DFT results

Formula, Symmetry, System, measured, Theory, Result
tetragonal calcium platinum phosphide CaPt3P, #129, "wavelength: 800, thickness: 10", -, GGA-PBEsol, minimum plasma energy over polarizations 3.29 eV; power reflection coefficient at 800 nm 59 %; localized surface plasmon resonance quality factor −ε_1/ε_2 at 800 nm 0.00; CIE L* 81; a* -1; CIELAB b* 1
LiAcSbH, P3m1, -, -, HSE, ε(0) 18.5
Na3VO4, P21, -, -, HSE, computed E_g^dir 5.44 eV
monoclinic BiIBr2, #12, -, -, r²SCAN+D3, m_h* along the heaviest direction 2.65 mₑ; DOS effective mass m_d* for holes 4.31 mₑ; vertical energy spacing from the valence band edge to the next band below 0.22 eV; smallest separation ΔE_min to the next band for near-edge hole states 0.04 eV; limited conduction-band density-of-states mass 0.99 mₑ
hexagonal praseodymium palladium hydride PrPd2H2, #191, -, -, r²SCAN, enthalpy of formation -0.57 eV/atom
triclinic GaTeCl, #1, -, GaTeCl (Pnnm): volume = 28.80 Å³/atom (diffraction), r²SCAN+D4, volume 29.7 Å3/atom
tetragonal Sr-Pt-Tl-In compound Sr2PtTl4In4, #123, -, -, r²SCAN, D_calc 9.20 g/cc; ΔE vs. competing phases 45 meV atom⁻¹; cohesive energy per atom 2.89 eV/atom; total DOS at the Fermi energy 0.43 per eV per atom
tetragonal rubidium ruthenium phosphide RbRu2P2, #139, -, -, r²SCAN+rVV10, enthalpy of formation -0.71 eV/atom
Ti2CN, Pmmn, -, -, r²SCAN, D_calc 5.13 g/cc; ΔE vs. competing phases -1 meV atom⁻¹; total DOS at the Fermi energy 0.29 per eV per atom
rhombohedral tantalum carbide TaC, #166, -, "TaC (phase not stated): formation enthalpy = -144.1 kJ/mol (single crystal, 298.15 K, extrapolated to x = 1 from TaC_x data, oxygen bomb calorimetry)", r²SCAN, enthalpy of formation -0.63 eV/atom
triclinic NbSe2Br2, #2, -, -, vdW-DF-cx, net magnetic moment μ 0.00 Bohr magnetons per atom
cubic ordered Hf0.5Ti0.5Be, #225, -, -, isotropic Eliashberg theory in PBEsol, superconducting T_c within the isotropic approximation to Eliashberg theory 0.0 K